First-principles data

Co₅Rh₃ in P2/m
functional: BEEF-vdW
net magnetic moment: 1.3 μB/atom

SSc₂Te(112̄0) in P6₃/mmc, 7.6 Å thick
functional: r2SCAN meta-GGA
mean distance to the nearest neighbour: 2.601 Å
distance between the film's outermost nuclei: 6.513 Å
shortest distance between two atoms: 2.475 Å

molybdenum diphosphide (MoP₂) in Cmc2₁, Cr(Mo), 1 of 12 replaced
functional: GGA-PBEsol
substitution energy: 0.5 eV

Zr3TiW2Si4 in Amm2
functional: r2SCAN meta-GGA
mean distance from Zr to its 6 nearest neighbours: 2.735 Å

Tl2MnSnTe4 in I-42m
functional: r2SCAN meta-GGA
remark: not the ground state
volume: 33 Å³/atom
lab value: volume 31.72 Å³/atom (175 K, diffraction)

Ru₃ScSn₂ in P3̄m1, Sc(Sn)⁰ (site 1 of 3), 36-site supercell, all Δμ = 0 relative to the elemental phases
functional: r2SCAN meta-GGA
formation energy: 0.0 eV

GaIn₂N₅Sc₂ in R3̄m, V(Sc)⁰, 30-site supercell, all Δμ = 0 relative to the elemental phases
functional: r2SCAN meta-GGA
formation energy: 9.4 eV

AlFe₃Sc₂ in P6₃/mmc
functional: r2SCAN meta-GGA
remark: doubtful
shear modulus (Hill average): 62.92 GPa
Young's modulus (Hill average): 156.2 GPa
elastic constant C11: 210.8 GPa
elastic constant C12: 68.43 GPa
elastic constant C13: 43.10 GPa
elastic constant C33: 180.4 GPa

Sc5Cu5O13 in P1
functional: r2SCAN+D3(BJ)-ATM
largest spin moment on one atom: 0.595 μB

AgGeInO₄(1 0 0) in I4̄, 13.5 Å thick
functional: r2SCAN meta-GGA
ionization energy: 7.3 eV

LiSr4Bi3O12 in Im-3m
functional: TASK
mean electron effective mass: 0.42 m_e

Al₂In₃Sb₅ in R3m, Ga(Al) (site 2 of 2), 1 of 8 replaced
functional: SevenNet-l3i5 (machine-learned potential)
substitution energy: 0.1 eV